Computed values

Q: What does r²SCAN give for BaGeF$_6$ (Fm-3m) (remark: without LO-TO splitting)?
A: The highest phonon wavenumber at q = 0 (without LO–TO splitting) is 647 cm^-1.

Q: What does GGA-PBEsol give for Rb$_2$HfBr$_4$I$_2$ (C2/m) ([010] axis strained uniaxially by +2.4%) (remark: without LO-TO splitting)?
A: The highest phonon wavenumber at q = 0 (without LO–TO splitting) is 194 cm^-1.

As measured, unstrained Ge3N4 (Fd-3m) has a highest zone-centre phonon of 856 cm⁻¹ (powder, Raman spectroscopy).
Q: What does HSE06 give for spinel Ge$_3$N$_4$ ([001] axis strained uniaxially by +2%) (remark: without LO-TO splitting)?
A: The highest phonon wavenumber at q = 0 (without LO–TO splitting) is 866 cm^-1.

Task: estimate the GGA-PBEsol result for MgZn$_2$S$_2$Se (P3m1) (remark: without LO-TO splitting).
Answer: highest phonon wavenumber at q = 0 (without LO–TO splitting) 357 cm^-1

Q: What does rVV10 give for HfPtS4 (P-3m1) (-1% biaxial strain in the (0001) plane) (remark: without LO-TO splitting)?
A: The highest phonon wavenumber at q = 0 (without LO–TO splitting) is 328 cm^-1.

Q: What does BLYP+D3(BJ) give for Cs$_2$Na$_2$HgP$_2$ (R-3m) (remark: without LO-TO splitting)?
A: The highest phonon wavenumber at q = 0 (without LO–TO splitting) is 329 cm^-1.

Task: estimate the HSE06 result for VNi$_6$Bi (P4/mmm) (remark: without LO-TO splitting).
Answer: highest phonon wavenumber at q = 0 (without LO–TO splitting) 285 cm^-1

Q: What does HSE06 give for cubic Laves phase YbCo$_2$ (remark: without LO-TO splitting)?
A: The highest phonon wavenumber at q = 0 (without LO–TO splitting) is 214 cm^-1.

Q: What does rVV10 give for Sb2Se2Te (R3m) (-2% uniaxial strain along [0001]) (remark: without LO-TO splitting)?
A: The highest phonon wavenumber at q = 0 (without LO–TO splitting) is 176 cm^-1.

Q: What does MACE-MPA-0 (machine-learned potential) give for PtRh (P-6m2) (remark: without LO-TO splitting)?
A: The highest phonon wavenumber at q = 0 (without LO–TO splitting) is 181 cm^-1.

Q: What does r²SCAN give for La$_3$CuGe$_3$ (Imm2) ((001) biaxial strain, ε$_∥$ = -3%, ε$_⊥$ = 0) (remark: without LO-TO splitting)?
A: The highest phonon wavenumber at q = 0 (without LO–TO splitting) is 251 cm^-1.

Q: What does BEEF-vdW give for CsAuS$_2$ (P4/mbm) (remark: without LO-TO splitting)?
A: The highest phonon wavenumber at q = 0 (without LO–TO splitting) is 303 cm^-1.

Q: What does HISS give for TaNiSi (F-43m) (remark: without LO-TO splitting)?
A: The highest phonon wavenumber at q = 0 (without LO–TO splitting) is 322 cm^-1.

Task: estimate the HSE06 result for Pb$_3$SeTe$_2$ (Immm) (using the Ba$_3$SeTe$_2$ cell parameters) (remark: without LO-TO splitting).
Answer: highest phonon wavenumber at q = 0 (without LO–TO splitting) 77 cm^-1

Q: What does GGA-PBEsol give for NbTi$_2$MoB$_4$ (Amm2) (remark: without LO-TO splitting)?
A: The highest phonon wavenumber at q = 0 (without LO–TO splitting) is 723 cm^-1.

Q: What does r²SCAN give for AgPbSeF (P4/nmm) (-1.5% biaxial strain in the (001) plane) (remark: without LO-TO splitting)?
A: The highest phonon wavenumber at q = 0 (without LO–TO splitting) is 259 cm^-1.

Task: estimate the PET-OMAD-S (machine-learned potential) result for δ-HfN ([110]–[001] shear strain: +5.4%) (remark: without LO-TO splitting).
Answer: highest phonon wavenumber at q = 0 (without LO–TO splitting) 514 cm^-1

Task: estimate the PET-OMat-S (machine-learned potential) result for SrYAu$_2$Zn$_2$ (P-3m1) (remark: without LO-TO splitting).
Answer: highest phonon wavenumber at q = 0 (without LO–TO splitting) 166 cm^-1

Q: What does PET-OMat-S (machine-learned potential) give for MnRuPdAl (F-43m) (using the MnRuNiAl cell parameters) (remark: without LO-TO splitting)?
A: The highest phonon wavenumber at q = 0 (without LO–TO splitting) is 334 cm^-1.

Task: estimate the GGA-PBEsol result for SrPdO$_3$ (C2/m) (remark: without LO-TO splitting).
Answer: highest phonon wavenumber at q = 0 (without LO–TO splitting) 612 cm^-1

Task: estimate the HSE06 result for MoPAs (Cmc21) (remark: without LO-TO splitting).
Answer: highest phonon wavenumber at q = 0 (without LO–TO splitting) 469 cm^-1

Task: estimate the GGA-PBEsol result for ZrZn$_6$ (Fm-3m) (remark: without LO-TO splitting).
Answer: highest phonon wavenumber at q = 0 (without LO–TO splitting) 241 cm^-1

Experiment gives unstrained ZrS3 (P21/m) a highest zone-centre phonon of 525 cm⁻¹ (Raman).
Q: What does GFN1-xTB (tight binding) give for ZrS$_3$ (P2$_1$/m) (uniaxial ε_[100] = +2.25%, ε$_⊥$ = 0) (remark: doubtful: it relaxed to a cell whose proportions differ from the given one's by over 8%; without LO-TO splitting)?
A: The highest phonon wavenumber at q = 0 (without LO–TO splitting) is 497 cm^-1.

Q: What does SevenNet-0 (machine-learned potential) give for cubic CeAg2Cd (Fm-3m) (remark: without LO-TO splitting)?
A: The highest phonon wavenumber at q = 0 (without LO–TO splitting) is 95 cm^-1.